Simulation summary

| Crystal | Space group | System | Theory | Remark | Result | experiment |
|---|---|---|---|---|---|---|
| SnMoGe2 | Pmc2_1, #26 | at the lattice parameters of SnPbGe2 | AM05 | - | calculated bandgap energy 0.00 eV | - |
| TaVMn4Ga2 | I4/mmm, #139 | - | r2SCAN+rVV10 | doubtful | atomic volume 14.0 Å³/atom | - |
| MgAcSiBr | R-3m | on the lattice of MgAcGeBr | vdW-DF2 | without LO-TO splitting | ω_max(Γ) 299 cm-1 | - |
| In5P2As2Sb | Imm2, #44 | - | DFT (r2SCAN) | - | atomic volume 28.6 Å³/atom | - |
| L21 InLaAg2 | - | - | DFT-PBEsol | - | formation energy -0.38 eV atom⁻¹ | - |
| MoSbBi | I4/mmm | +1.5% biaxial strain in the (001) plane | r2SCAN+D3(BJ) | - | out-of-plane strain normal to (001) -2.008 % | - |
| Cs2AgRhCl6 | P-3m1, #164 | +2% isotropic strain within the (10-10) plane | DFT (r2SCAN) | without LO-TO splitting | ω_max(Γ) 299 cm-1 | - |
| YNi4Ge | Cmmm, #65 | - | MACE-MPA-0 (machine-learned potential) | - | ω_max(Γ) of the simulation cell 294.8 cm-1 | - |
| ordered Hg0.2Zn0.8Te | I-4m2, #119 | +2.4% shear deformation between [100] and [001] | DFT (r2SCAN) | - | wavenumber of the lowest-lying optical phonon at the Brillouin zone centre (negative if imaginary) 23.93 cm-1 | - |
| Cu2SiS3 | Imm2 | - | MS2 | - | calculated bandgap energy 0.47 eV | Cu2SiS3 (phase not stated): band gap = 2.56 eV |
| Pb7C3 | Imm2 | - | DFT (r2SCAN) | - | density of states within about 0.2 eV of the Fermi energy 0.350 states/eV per atom | - |
| Cu3Zn | P4/mmm, #123 | - | HSE12 | - | atomic volume 12.5 Å³/atom | - |
| CrSiTe3 | R-3, #148 | - | r2SCAN+D3(BJ) | - | calculated bandgap energy 0.66 eV | band gap = 0.4 eV (layered rhombohedral R-3, single crystal, 300 K, UV-visible absorption) |
| BaPdZn2 | R-3m, #166 | +2.4% isotropic strain within the (0001) plane | DFT (r2SCAN) | - | out-of-plane strain normal to (0001) -1.357 % | - |
| Co7In | Fm-3m, #225 | - | DFT (r2SCAN) | - | wavenumber of the lowest-lying optical phonon at the Brillouin zone centre (negative if imaginary) 94.75 cm-1 | - |
| Rb2YGaBr6 | R-3 | - | DFT (LDA) | - | formation energy -1.85 eV atom⁻¹ | - |
| Ga2Al2P3Sb | R3m, #160 | +6.75% shear deformation between [0001] and [1-100] | DFT-PBEsol | doubtful: differences from other cells or methods may come from unequal k-meshes, smearings or other settings | wavenumber of the lowest-lying optical phonon at the Brillouin zone centre (negative if imaginary) 43.90 cm-1 | - |
| TiCoAl | I4mm, #107 | -0.5% uniaxial strain parallel to [001] | DFT-PBEsol | - | density of states within about 0.2 eV of the Fermi energy 0.941 states/eV per atom; ⟨vF⟩ 2.270 10⁵ m/s; ħω_p (directional average) 3.453 eV; ħω_p,ab 3.318 eV; Drude plasma energy ħω_p along the c axis 3.708 eV; bulk resistivity × MFP, directional mean 12.43 10⁻¹⁶ Ω m² | - |
| NbTe2Cl2 | C2/m | - | rVV10 | - | formation energy -0.81 eV atom⁻¹ | - |
| BaMgZn | P4/nmm, #129 | - | DFT-PBEsol | - | room-temperature resistivity 34.4 micro-ohm cm | - |
| BiTaO4 | I4_1/a, #88 | - | DFT-PBEsol | without LO-TO splitting | ω_max(Γ) 789 cm-1 | - |
| RuIr2Ag | P3m1, #156 | - | hybrid DFT (HSE06) | - | formation energy 0.28 eV atom⁻¹ | - |
| Hg6S5Se | C2/m, #12 | - | optB88-vdW | - | density of states within about 0.4 eV of the Fermi energy 0.430 states/eV per atom | - |
| Ag2RaSiS4 | I-42m, #121 | - | PBEsol+SOC | - | atomic volume 22.8 Å³/atom | - |
| Zn3InGaO6 | R3m | - | DFT-PBEsol | - | wavenumber of the lowest-lying optical phonon at the Brillouin zone centre (negative if imaginary) 52.77 cm-1 | - |
| Cs3AuCl2 | I4/mmm, #139 | - | r2SCAN+rVV10 | - | harmonic mean of the directional hole effective masses 0.709 m_0 | - |
| GdRhH6 | R-3m, #166 | - | hybrid DFT (HSE06) | - | formation energy -0.50 eV atom⁻¹ | - |
| MgPb2SnSe4 | C2/m | at 1 GPa | DFT (r2SCAN) | - | atomic volume 26.3 Å³/atom | - |
| Pd5Cu | P-62m, #189 | - | hybrid DFT (HSE06) | - | calculated bandgap energy 0.00 eV | - |
| BaLaZn2Ge2 | P-3m1, #164 | - | SevenNet-l3i5 (machine-learned potential) | - | atomic volume 25.7 Å³/atom | - |
| Ga4B2As3Sb3 | P3m1, #156 | - | DFT (r2SCAN) | - | formation energy 0.10 eV atom⁻¹ | - |
| Au2CuSn | R3m, #160 | - | SevenNet-0 (machine-learned potential) | - | formation energy -0.05 eV atom⁻¹ | - |